Simulation summary

PBE run on TaNb2C3(001) slab in Immm, 4.8 Å slab finished: work function = 3.9 eV
EAM (force field) run on PtAu(11-20) slab in P-6m2, 5.6 Å slab finished: surface energy = 1.6 J/m2
BLYP run on C1b MnPtSb finished: magnetic moment = 1.3 μB/atom [experiment: saturation moment per atom = 1.38 μB (C1b)]
PET-OMat-S (machine-learned potential) run on Ti3SnSe8 in P-3m1, sheet, 1 layer (remark: doubtful: it includes the strain energy of another functional's geometry) finished: formation energy = -0.9 eV/atom
LDA run on In(111) slab in Im-3m, 6.6 Å slab finished: work function = 4.1 eV [experiment: In (tetragonal, In type, I4/mmm): work function = 4.08 eV]
LDA run on CoSi, slab cut parallel to the (001) plane, approximately 9 Å thick finished: work function = 4.8 eV
LDA run on Ca6N2SbAs in Fm-3m (remark: doubtful: it includes the strain energy of another functional's geometry) finished: energy of mixing from Ca3NSb and Ca3NAs in the Pm-3m structure = 4.787 meV/atom
LDA run on CoNi3Si2 in P21/m, (010) surface, 3.7 Å film finished: work function = 4.9 eV
PBEsol run on zinc-blende InSb finished: volume = 35 Å³/atom [experiment: volume = 34.12 Å³/atom (diffraction)]
AM05 run on AgCdIn(110) slab in Fmmm, 4.7 Å slab (remark: doubtful: it includes the strain energy of another functional's geometry) finished: surface energy = 0.7 J/m2
PBE+D3(BJ) run on VSSe in P3m1, Br substituting for Se (site 3 of 4), 25% Br finished: lattice constant a = 3.209 Å, lattice constant c = 24.10 Å, mean distance from the doped site to its 3 nearest neighbours = 2.519 Å, change in volume per atom = 0.587 %
PET-OMAD-S (machine-learned potential) run on ordered CdS0.5Te0.5 in Pmn21 finished: shear modulus (Hill average) = 15.54 GPa, Young's modulus (Hill average) = 42.07 GPa, Poisson's ratio (Hill average) = 0.354, longitudinal speed of sound in a polycrystal = 3.538 km/s, transverse speed of sound in a polycrystal = 1.681 km/s, elastic Debye temperature = 183.2 K
HSE06@PBE run on ordered Mg0.5Zn0.5O(11-20) slab in P-6m2, 7.0 Å slab finished: calculated band gap = 2.9 eV [experiment: Mg0.5Zn0.5O (alloy): band gap = 4.5 eV (film, metastable solid solution)]
HSE06@PBE run on KYS2(11-20) slab in R-3m, 6.1 Å slab finished: calculated band gap = 3.0 eV [experiment: KYS2 (R-3m): optical gap = 4.01 eV (at room temperature, from photoluminescence excitation spectra, on an Eu-doped single crystal)]
r2SCAN+D3(BJ) run on ordered Sn0.5Ge0.5Se2 in P2/m finished: mean spacing of the layers = 6.163 Å
PBEsol run on TaSiC2 in P3m1, P-for-C substitution (P_C) (next to 3 Si and 1 Ta), doped with 6.25% phosphorus finished: lattice constant a = 3.231 Å, lattice constant c = 11.06 Å, mean distance from the doped site to its 4 nearest neighbours = 2.279 Å, change in volume per atom = 2.726 %
PBEsol run on lautite (CuAsS) in Pnma finished: volume = 19 Å³/atom [experiment: volume = 19.35 Å³/atom (298 K, diffraction)]
PBEsol run on Co3Ag(100) slab in Pmmn, 8.2 Å slab finished: calculated band gap = 0.0 eV
PBE0 run on SrCa3Hf2Sn2O12 in P-4 (remark: doubtful: it includes the strain energy of another functional's geometry) finished: energy of mixing from Sr2HfSnO6 and Ca2HfSnO6 in the I4/m structure = 3.327 meV/atom
PBE run on B1 HfN finished: bulk modulus = 273 GPa [experiment: bulk modulus = 260 GPa]
RPBE run on ordered AlP0.5As0.5 in R3m finished: mean electronic relative permittivity = 8.529, long-wavelength refractive index (mean over directions) = 2.920, birefringence (extraordinary less ordinary index) = 0.000
PBE run on TiTaCN in R3m, O substituting for N, 25% O finished: density of states within about 0.4 eV of the Fermi level = 0.320 states/eV per atom
PBE run on α-AuTi3 in Pm-3m, (111) surface, 13.9 Å film finished: work function = 4.2 eV
PBE+D3(BJ) run on Ga2AlAs2Sb in P3m1, (11-20) surface, 6.3 Å film (remark: doubtful: it includes the strain energy of another functional's geometry) finished: surface energy = 0.8 J/m2